Ta$_2$SnPbS$_4$ in P$\bar{6}$m2 (2/2 SL) was studied in PBEsol, where its calculated density equals 8.143 g/cm^3, its nearest-neighbor distance averaged over all atoms equals 2.555 angstrom, its unit-cell parameter a equals 3.305 angstrom, its unit-cell parameter c equals 35.19 angstrom, its mean Sn–neighbor distance (2 nearest neighbors) equals 2.789 angstrom and its mean Pb–neighbor distance (2 nearest neighbors) equals 2.901 angstrom.
Within r2SCAN, rhombohedral BiFeO3 in R3c (remark: not the ground state; doubtful: it includes the strain energy of another functional's geometry) is found to have a formation energy from the elements of -1.43 eV/atom.
AlInMnNi in P4mm (3 + 3 superlattice) was studied in PBE, where its density of states within about 0.4 eV of the Fermi energy equals 0.585 states/eV per atom, its spin polarization around the Fermi energy equals -14.05 % and its maximum local spin moment equals 3.179 μ_B.
Within WC, body-centered cubic molybdenum is found to have an atomic volume of 15.4 Å^3/atom. When it is measured, the volume is 15.58 Å³/atom (diffraction).
A nanosheet of tungsten ditelluride (parallel bilayer, Te-on-Te stacking) was studied in TPSS, where its E$_{vac}$ − E$_{CBM}$ equals 3.62 eV.
Ti$_2$CuRuNi$_2$Al$_2$ in P4mm (2/2 SL) was studied in LDA (remark: doubtful: it includes the strain energy of another functional's geometry), where its formation energy from the elements equals -0.49 eV/atom.
Within PBEsol, L10 NiPd (1/1 SL) is found to have an atomic volume of 12.6 Å^3/atom.
Within WC, Mn2Pt3Ni3 in Pmmm is found to have a density of states within about 0.4 eV of the Fermi energy of 0.935 states/eV per atom, a spin polarization around the Fermi energy of 21.93 % and a maximum local spin moment of 3.243 μ_B.
Within LDA, ordered Cd$_{0.75}$Hg$_{0.25}$S$_{0.5}$Te$_{0.5}$ in P3m1 is found to have an atomic volume of 28.9 Å^3/atom.
Within PBE, ordered ZrTaSi$_{1.5}$Ge$_{0.5}$ in Pm is found to have a mean Zr–neighbor distance (11 nearest neighbors) of 2.938 angstrom.
TiVMo$_2$N$_4$ in P$\bar{6}$m2 (2/2 SL) was studied in PBEsol, where its atomic volume equals 9.4 Å^3/atom.
ordered Na$_{0.5}$Li$_{0.5}$Ta$_{0.5}$Nb$_{0.5}$O$_3$ in R3 (2/2 SL) was studied in PBE (remark: doubtful), where its electron effective mass m* equals 1.20 m_0.
Within LAK, CsSnBrICl in P4/mmm (1/1 SL) (remark: doubtful: so small a gap may close between the k-points) is found to have a calculated E$_{gap}$ of 0.05 eV.
Within revPBE, TaTiCo$_4$Al$_2$ in P4/mmm (1/1 SL) (remark: doubtful) is found to have a maximum local spin moment of 0.316 μ_B.
Within LDA, a nanosheet of GeSb$_2$S$_4$ (parallel bilayer, S-on-S stacking) is found to have a calculated E$_{gap}$ of 0.00 eV.
Within LDA, a nanosheet of cadmium iodide (parallel bilayer, I-on-I stacking) is found to have a calculated lowest direct bandgap of 2.578 eV.
ordered Sr$_{0.5}$Ca$_{0.5}$CoO$_2$ in P4/mmm (2/2 SL) was studied in WC, where its calculated E$_{gap}$ equals 0.00 eV.
KLaSb in Imm2 was studied in LAK (remark: doubtful: it includes the strain energy of another functional's geometry), where its formation energy from the elements equals -0.64 eV/atom.
Within GW (G0W0@PBEsol), TiGeO$_4$ in I$\bar{4}$m2 (1/1 SL) is found to have a calculated E$_{gap}$ of 4.41 eV.
A nanosheet of germanium carbide (180°-twisted bilayer, C-on-Ge stacking) was studied in GFN1-xTB (tight binding), where its interlayer binding energy E$_b$ of the two sheets equals 0.163 J m⁻².
HfVAl$_2$Sb$_2$ in F222 was studied in MACE-MPA-0 (machine-learned potential), where its max. Γ phonon freq. (computed cell) equals 269.5 cm^-1.
Mg$_6$SSe$_5$ in Cm was studied in LDA, where its electron effective mass m* equals 0.19 m_0.
ordered Sn$_{0.5}$Si$_{0.5}$O$_2$ in I$\bar{4}$ was studied in PBE, where its unit-cell parameter a equals 5.324 angstrom, its unit-cell parameter c equals 7.840 angstrom, its calculated density equals 3.151 g/cm^3, its nearest-neighbor distance averaged over all atoms equals 1.694 angstrom and its mean Sn–neighbor distance (4 nearest neighbors) equals 1.957 angstrom.
ZnCdTe2 in P3m1 (1 + 1 superlattice) was studied in PBE, where its calculated density equals 5.475 g/cm^3, its nearest-neighbor distance averaged over all atoms equals 2.729 angstrom, its unit-cell parameter a equals 4.510 angstrom, its unit-cell parameter c equals 7.457 angstrom, its mean Zn–neighbor distance (4 nearest neighbors) equals 2.719 angstrom and its mean Cd–neighbor distance (4 nearest neighbors) equals 2.832 angstrom.